Computed values

formula & space group & system & method & remark & result & experiment \\
\hline
c-BN & - & - & HSE03 & - & calculated smallest direct gap 10.25 eV & BN (hexagonal (layered), P63/mmc): smallest direct gap 6.42 eV (film, 300 K, photocurrent excitation spectroscopy) \\
MoSeTe & - & nanosheet & HSEsol & doubtful: the step to a band edge, which was taken from another method's bands, may not hold here & ionization potential (IP) 4.33 eV & - \\
Ge5C & I-4m2, tetragonal & - & r²SCAN & - & DOS near EF (about ±0.2 eV) 0.064 states/eV per atom & - \\
Al3InP4 & P-43m, cubic & -1% uniaxial strain along [001] & PET-OMAD-S (machine-learned potential) & - & minimum optical phonon frequency ω_min at the Γ point (imaginary modes negative) 82.44 1/cm & - \\
cubic BaTiO3 & - & +2% biaxial strain in the (001) plane, other dimensions held & LDA & - & strain energy 13.01 meV per atom; mean in-plane stress σ∥ (positive = tensile) 8.231 GPa & - \\
antifluorite Li2Te & - & -4.5% uniaxial strain along [001], other dimensions held & revPBE+D3 & - & strain energy 6.863 meV per atom; uniaxial stress (tension positive) -2.225 GPa & - \\
AgAu2In & F-43m, cubic & - & r²SCAN & - & enthalpy of formation -0.10 eV/atom & - \\
HgBe2S3 & P6_3mc, hexagonal & - & PBE & - & average volume per atom 18.0 A^3/atom & - \\